Computed values

PBEsol run on TiCuZnAl (Pmmm) (remark: without LO-TO splitting) finished: maximum zone-center phonon frequency (no LO-TO splitting) = 369 cm⁻¹
r2SCAN run on RbAgMgCl4 (I4mm, tetragonal) (remark: without LO-TO splitting) finished: maximum zone-center phonon frequency (no LO-TO splitting) = 366 cm⁻¹
PBEsol run on ordered ZnGa0.5Al0.5 (C2/m, monoclinic), at 4 GPa (remark: without LO-TO splitting) finished: maximum zone-center phonon frequency (no LO-TO splitting) = 284 cm⁻¹
PET-MAD-S 1.6 (machine-learned potential) run on silicon carbide (SiC) (Imm2, orthorhombic), at 16 GPa (remark: without LO-TO splitting) finished: maximum zone-center phonon frequency (no LO-TO splitting) = 992 cm⁻¹; vs measured: SiC (3-layer polytype, F-43m) at ambient pressure: highest zone-centre phonon 795 cm⁻¹ (Raman)
PBEsol run on SnGe (Imm2), +2.25% shear strain between [010] and [100] (remark: without LO-TO splitting) finished: maximum zone-center phonon frequency (no LO-TO splitting) = 246 cm⁻¹
PET-OMAD-S (machine-learned potential) run on Ag2ZnGeTe4 (I-4, tetragonal) (remark: without LO-TO splitting) finished: maximum zone-center phonon frequency (no LO-TO splitting) = 211 cm⁻¹
PET-OMAD-S (machine-learned potential) run on ZrCuSn (P63mc), +1.5% biaxial strain in the (0001) plane (remark: without LO-TO splitting) finished: maximum zone-center phonon frequency (no LO-TO splitting) = 201 cm⁻¹
PBEsol run on AgInGa2 (Pmm2, orthorhombic) (remark: without LO-TO splitting) finished: maximum zone-center phonon frequency (no LO-TO splitting) = 147 cm⁻¹
r2SCAN run on LN-type zinc metastannate (remark: without LO-TO splitting) finished: maximum zone-center phonon frequency (no LO-TO splitting) = 701 cm⁻¹
r2SCAN run on ordered Sc0.75Al0.25N (Cmmm, orthorhombic) (remark: without LO-TO splitting) finished: maximum zone-center phonon frequency (no LO-TO splitting) = 710 cm⁻¹
PET-OMAD-S (machine-learned potential) run on WMoPt2Al4 (Pmmm) (remark: without LO-TO splitting) finished: maximum zone-center phonon frequency (no LO-TO splitting) = 360 cm⁻¹
PBEsol run on gadolinium pyrosilicate (Gd2Si2O7) (C2/m, monoclinic), -0.75% biaxial strain in the (100) plane (remark: without LO-TO splitting) finished: maximum zone-center phonon frequency (no LO-TO splitting) = 1037 cm⁻¹
GFN1-xTB (tight binding) run on ordered In0.5Al0.5P (P-4m2, tetragonal), at 1.5 GPa (remark: without LO-TO splitting) finished: maximum zone-center phonon frequency (no LO-TO splitting) = 388 cm⁻¹
PET-OMAD-S (machine-learned potential) run on WNbCu3Al3 (P4mm) (remark: without LO-TO splitting) finished: maximum zone-center phonon frequency (no LO-TO splitting) = 364 cm⁻¹
r2SCAN run on nickel carbide (Ni3C) (R-3c, rhombohedral), +2.4% biaxial strain in the (0001) plane (remark: without LO-TO splitting) finished: maximum zone-center phonon frequency (no LO-TO splitting) = 677 cm⁻¹
EAM (force field) run on PtAu2Cu9 (P-3m1, trigonal) (remark: without LO-TO splitting) finished: maximum zone-center phonon frequency (no LO-TO splitting) = 243 cm⁻¹
LDA run on B2 CoGa (Pm-3m) (remark: without LO-TO splitting) finished: maximum zone-center phonon frequency (no LO-TO splitting) = 251 cm⁻¹
PBEsol run on Sr2InO3F (P4/nmm, tetragonal) (remark: without LO-TO splitting) finished: maximum zone-center phonon frequency (no LO-TO splitting) = 644 cm⁻¹
r2SCAN run on ordered Mg0.5Hg0.5O (R-3m, rhombohedral), at 4 GPa (remark: without LO-TO splitting) finished: maximum zone-center phonon frequency (no LO-TO splitting) = 702 cm⁻¹
r2SCAN run on ordered Cd1.5Hg0.5BeTe3 (P3m1, trigonal) (remark: without LO-TO splitting) finished: maximum zone-center phonon frequency (no LO-TO splitting) = 473 cm⁻¹
r2SCAN run on β-cristobalite silica (I-42d, tetragonal), +2.4% shear strain between [110] and [001] (remark: without LO-TO splitting) finished: maximum zone-center phonon frequency (no LO-TO splitting) = 1138 cm⁻¹; vs measured: unstrained SiO2 (P42/mnm): highest zone-centre phonon 966.2 cm⁻¹ (Raman)
MACE-MPA-0+D3(BJ) (machine-learned potential) run on ordered ZnGePSb0.5As0.5 (P1, triclinic), +1.6% biaxial strain in the (001) plane (remark: without LO-TO splitting) finished: maximum zone-center phonon frequency (no LO-TO splitting) = 347 cm⁻¹
PBEsol run on RbTaSCl4 (C2, monoclinic), -2% biaxial strain in the (010) plane (remark: without LO-TO splitting) finished: maximum zone-center phonon frequency (no LO-TO splitting) = 468 cm⁻¹
PET-MAD-S 1.6 (machine-learned potential) run on Ca3AlN3 (P4/mmm) (remark: without LO-TO splitting) finished: maximum zone-center phonon frequency (no LO-TO splitting) = 930 cm⁻¹
PBEsol run on Co3Ga2B2 (Cmmm, orthorhombic), on the lattice of Co3Al2B2 (remark: without LO-TO splitting) finished: maximum zone-center phonon frequency (no LO-TO splitting) = 906 cm⁻¹
PBEsol run on ordered AlSb0.75As0.25 (R-3m, rhombohedral), at 6 GPa (remark: without LO-TO splitting) finished: maximum zone-center phonon frequency (no LO-TO splitting) = 310 cm⁻¹
r2SCAN run on antiperovskite Sr3SnO (remark: without LO-TO splitting) finished: maximum zone-center phonon frequency (no LO-TO splitting) = 251 cm⁻¹
PET-OMat-S (machine-learned potential) run on NbIrCo (P6_3/mmc, hexagonal), +2.4% uniaxial strain along [11-20] (remark: without LO-TO splitting) finished: maximum zone-center phonon frequency (no LO-TO splitting) = 230 cm⁻¹
vdW-DF3-opt2 run on KAgTe (P-6m2, hexagonal) (remark: without LO-TO splitting) finished: maximum zone-center phonon frequency (no LO-TO splitting) = 145 cm⁻¹
PET-OMAD-S (machine-learned potential) run on YGaAl2N4 (Cm) (remark: without LO-TO splitting) finished: maximum zone-center phonon frequency (no LO-TO splitting) = 722 cm⁻¹
GFN1-xTB (tight binding) run on InGa3AlN5 (R3m) (remark: without LO-TO splitting) finished: maximum zone-center phonon frequency (no LO-TO splitting) = 520 cm⁻¹
PET-OMAD-S (machine-learned potential) run on Zn4Pt2GaSi (P-6m2, hexagonal) (remark: without LO-TO splitting) finished: maximum zone-center phonon frequency (no LO-TO splitting) = 314 cm⁻¹